DFT results

At the revPBE level, hexagonal TiRuP (space group P-62m) shows a calculated energy band gap of 0.0 eV. Experiment gives it a band gap of 0 eV (a metal, no gap). According to HSE, orthorhombic Zn<sub>4</sub>Se<sub>2</sub>TeS (space group Amm2) (remark: doubtful: it includes the strain energy of another functional's geometry) has a ΔE vs. I-42m order of 20.59 meV/atom.